According to GFN1-xTB (tight binding), monoclinic ordered PbS0.25Se0.5Te0.25 [P2/m] has a bulk modulus B of 100 GPa.
According to PET-MAD-S 1.6 (machine-learned potential), orthorhombic Ni2LaPC [Cmcm] has a cell volume per atom of 14 A^3/atom.
According to DFT (LDA), Ag7In [Fm-3m] has a formation energy per atom of 0.0 eV atom⁻¹.
At the DFT (r2SCAN) level, orthorhombic ordered Ba0.5Ca0.5PtO3 [Amm2] (remark: doubtful) shows an electron effective mass m* of 1.16 m_0.
At the PET-OMat-S (machine-learned potential) level, RbSbTe2 [R-3m] shows a cell volume per atom of 38 A^3/atom.
At the PET-OMat-S (machine-learned potential) level, rhombohedral PbSn2Pt3 [R32] shows a softest optical mode frequency at q = 0 (negative if unstable) of 46.76 cm⁻¹.
At the DFT (PBEsol) level, hexagonal ZnS [P6_3mc] shows a cell volume per atom of 19 A^3/atom. Measurements on ZnS (P63mc) find a volume of 19.78 Å³/atom (16-layer polytype, diffraction).
At the LAK level, trigonal Al5ScN6 [P31m] (remark: doubtful: it includes the strain energy of another functional's geometry) shows a formation energy per atom of -1.6 eV atom⁻¹.